MACE-MPA-0 (machine-learned potential) gives a neutral Mo-site vacancy (VMo) (site 1 of 2) in Ta2Mo2Se5Te3 (P1) (24-atom cell, from the pure elements) (remark: doubtful: it includes the strain energy of another functional's geometry) an E_f of 3.0 eV. HSE gives substitutional La on the Y site (LaY) in YZrZn2 (Fm-3m) (1 in 8) (remark: doubtful: it includes the strain energy of another functional's geometry) a ΔE_sub of 0.7 eV. GGA-PBEsol predicts that a neutral Zr interstitial (Zr_{i}) in Hf2ZrRh (P4/mmm) (32-atom cell, from the pure elements) has an E_f of 3.8 eV. PET-MAD-S 1.6 (machine-learned potential) gives CuAu5Ag2In6Sn2 (Fmm2) a Γ-point frequency of the computational cell's topmost phonon branch of 162.7 cm^-1 and a mixing enthalpy with respect to Pmm2 Au3AgIn3Sn and Pmm2 Cu3AgIn3Sn of 10.96 meV/atom. GAM gives Mn3Co2Pt2Ni5 (Pm) an average DOS within approximately ±0.4 eV of the Fermi level of 1.040 states/eV per atom, a spin polarization near the Fermi level of -45.72 % and a highest spin magnetic moment among all atomic sites of 3.560 μ_B. GGA-PBEsol predicts that PbCdZn2Se4 (I-4) has a formation enthalpy of -0.5 eV per atom. r²SCAN gives Cd3Ga2GeO8 (Cm) a unit-cell edge length a of 18.07 Å, a cell length b of 3.218 Å and a lattice parameter c of 5.887 Å. HSE gives Cs3H2F (Immm) a computed direct band gap of 3.827 eV. GGA-PBEsol predicts that MgSc3Ru2Ir2Zn4 (Cm) has a formation enthalpy of -0.4 eV per atom. GGA-PBEsol predicts that FeNi3P2 (C2/c) (remark: doubtful: it relaxed to a cell whose proportions differ from the given one's by over 8%) has a computed energy gap of 0.0 eV. When TiCo2Si (Fm-3m) is measured, a = 5.743 Å. r²SCAN gives Heusler TiCo2Si a unit-cell edge length a of 5.714 Å, a theoretical density of 6.901 g/cm^3, a mean nearest-neighbour distance of 2.474 Å and a minimum nearest-neighbour distance of 2.474 Å. SevenNet-0 (machine-learned potential) gives Bi substituting for Se in Nb2Pt3S8Se2 (P-3m1) (1 in 6) (remark: doubtful: it includes the strain energy of another functional's geometry) a ΔE_sub of -0.3 eV. BEEF-vdW predicts that substitutional Bi on the Hg site (BiHg) in MgHgO2 (R-3m) (1 in 13) has a total magnetization of the cell of 0.999 μ_B and a highest spin magnetic moment among all atomic sites of 0.252 μ_B. SevenNet-l3i5 (machine-learned potential) gives a (11-20) slab of SrRuNiO6 (P312) (10.0 Å film) an E_surf of 0.7 J/m2. OFR2 gives a neutral Rh-site vacancy (VRh) in Ta4Rh3 (P6/mmm) (28-atom cell, Rh-rich) (remark: doubtful: it includes the strain energy of another functional's geometry) an E_f of 3.3 eV. GGA-PBEsol gives substitutional Sb on the Pb site (SbPb) (site 3 of 5) in Pb5CdSe3Te3 (Pmm2) (1 in 10) a ΔE_sub of 0.9 eV. PET-OMAD-S (machine-learned potential) predicts that Sc3AsS2 (C2/m) has a compression modulus of 99 GPa. r²SCAN predicts that the (11-20) surface of Ag6Cu (R-3m) (7.1 Å film) has an E_surf of 1.1 J/m2. r²SCAN predicts that P substituting for O (4-fold site) in PtAgBi2O6 (R3) (1 in 18) has a ΔE_sub of 2.0 eV. GGA-PBEsol predicts that a (100) slab of Rb2PdH4 (I4/mmm) (6.0 Å film) has an E_surf of 0.2 J/m2. PBEsol+D3(BJ) predicts that Zn substituting for B (site 4 of 4) in B3Si (C2/m) (1 in 48) (remark: doubtful: it includes the strain energy of another functional's geometry) has a ΔE_sub of 3.6 eV. LDA gives substitutional Ag on the Mg site (AgMg) in MgZnSe2 (I-42d) (1 in 8) (remark: doubtful: it includes the strain energy of another functional's geometry) a ΔE_sub of 3.4 eV. Experiment gives undoped MgTiO3 (geikielite, R-3) a band gap of 3.7 eV. HSE gives substitutional Mn on the Ti site (MnTi) in lithium niobate-type MgTiO3 (25% Mn) a computed widest gap in the density of states around EF of 3.954 eV, a computed E_gap (HOMO-LUMO) of 3.954 eV, a total magnetization of the cell of 3 μ_B and a highest spin magnetic moment among all atomic sites of 2.696 μ_B. MACE-MPA-0 (machine-learned potential) predicts that Ti4AgAu5 (Cmmm) has a formation enthalpy of -0.3 eV per atom. HSE gives Ta2NbP (Cmcm) a computed energy gap of 0.0 eV. HISS predicts that P substituting for S in CuAlSSe (I212121) (1 in 8) has a computed widest gap in the density of states around EF of 1.941 eV, a computed E_gap (HOMO-LUMO) of 1.251 eV, a total magnetization of the cell of 1 μ_B and a highest spin magnetic moment among all atomic sites of 0.272 μ_B. r2SCAN+rVV10 gives Ga substituting for Si (site 3 of 5) in Sn3Si5Ge8 (Pm) (1 in 10) a ΔE_sub of -0.2 eV. GGA-PBEsol gives MgHfTiO5 (Cmc21) a harmonic average of the effective mass of holes over crystal directions of 1.054 m₀ and a mixing enthalpy with respect to Cmcm MgTi2O5 and Cmcm MgHf2O5 of 11.31 meV/atom. r2SCAN+rVV10 gives a neutral Li interstitial defect (Li_{i}) in Na2NiH4 (I4/mmm) (35-atom cell, from the pure elements) an E_f of 1.4 eV. GGA-PBEsol predicts that NbW3Ni4Ge4 (Pm) has an average DOS within approximately ±0.4 eV of the Fermi level of 0.480 states/eV per atom and a mixing enthalpy with respect to Pnma NbNiGe and Pnma WNiGe of -8.141 meV/atom. MACE-MPA-0 (machine-learned potential) predicts that the (001) surface of SrZnGa2 (Cmcm) (6.7 Å film) has an E_surf of 0.4 J/m2. WC predicts that substitutional Se on the N site (SeN) (site 2 of 2) in orthorhombic MgSiN2 (6.25% Se) has a total magnetization of the cell of 1 μ_B and a highest spin magnetic moment among all atomic sites of 0.291 μ_B.